First-principles data

crystal	space group	case	theory	atomic volume [Å³/atom]	experiment
GaO	F-43m	-	WC	14.0	-
MgNiCuZn	F-43m	at 5 GPa	r2SCAN meta-GGA	12.5	-
NiZnGa	P42/mmc	-	SCAN	14.5	-
Zr2Te	P63/mmc	-	DFT (PBEsol)	23.6	-
NbAs (niobium arsenide)	No. 109	+2.4% biaxial strain in the (100) plane	BLYP	19.4	unstrained NbAs (I41md): volume = 17.39 Å³/atom (diffraction)
In5GaAs3Sb3	P3m1	-	r2SCAN meta-GGA	30.9	-
Ca2Ag3Au	R-3m	-	DFT (PBEsol)	21.0	-
BaO	P63/mmc	at 4 GPa	PET-OMAD-S (machine-learned potential)	23.0	-
TaAuCuZn	No. 216	-	HSEsol	15.0	-
ordered Si2.5Ge1.5C	No. 160	at 6 GPa	HSE06 hybrid DFT	15.7	-
Hf3TiCN3	No. 123	-	r2SCAN meta-GGA	11.3	-
Ti3NbRu4	No. 47	-	DFT (PBEsol)	14.5	-